According to DFT-r2SCAN, SbAlF6 (R-3) (remark: doubtful) has a cell parameter a of 5.178 angstrom.
According to DFT-r2SCAN, Zr2Hf3Ir (R-3m, no. 166) has a ρ0λ along c of 11.78 10⁻¹⁶ Ω m².
According to LAK, Co2HfGa (P4/mmm, no. 123) (-1.5% (001) biaxial strain) has a mean density of states in a window of roughly ±0.2 eV centred on EF of 0.469 states/eV per atom and a Fermi velocity averaged over the Fermi surface of 3.865 10⁵ m/s.
According to DFT (LDA), Li2ClI (I-42d, no. 122) (-1.5% (001) biaxial strain) has a calculated smallest valence-to-conduction band gap at the same k-point of 4.528 eV.
At the PET-OMAD-S (machine-learned potential) level, MgZnSe2 (Pmn21, no. 31) (remark: doubtful: it relaxed to a cell whose proportions differ from the given one's by over 8%; without LO-TO splitting) shows a highest phonon wavenumber at q = 0 (without LO–TO splitting) of 268 cm⁻¹.
According to DFT (LDA), Cs2OsZnC6N6 (Fm-3m, no. 225) has a calculated smallest valence-to-conduction band gap at the same k-point of 4.423 eV.
At the MN12-SX level, Ga5AlSb5As (P3m1, no. 156) shows a calculated smallest valence-to-conduction band gap at the same k-point of 0.585 eV.
According to DFT-r2SCAN, In2S (P-3m1) has a density of 5.687 g cm⁻³, a mean nearest-neighbour (NN) spacing of 2.841 angstrom, a cell parameter a of 3.996 angstrom, a unit-cell edge length c of 5.526 angstrom and an average of the 6 shortest interatomic distances from the S site of 2.841 angstrom. Experimentally, In2S (phase not stated) has a density of 5.87 g/cm³.
According to HSE12s, KAuSe (Cmcm) has a V/N of 31.4 Å^3/atom. Experiment gives it a volume of 29.27 Å³/atom (diffraction).
According to TASK, rock-salt InP (+1% equibiaxial strain in (110), other strain components zero) has a mean density of states in a window of roughly ±0.2 eV centred on EF of 0.472 states/eV per atom and a Fermi velocity averaged over the Fermi surface of 6.687 10⁵ m/s.
At the MACE-MPA-0 (machine-learned potential) level, Hf3TiC2N2 (P4mm, no. 99) shows a lowest optical phonon frequency at Γ (imaginary shown as negative) of 101.6 cm⁻¹.
At the WC level, BaSnSSe (Pmm2) shows a V/N of 30.7 Å^3/atom.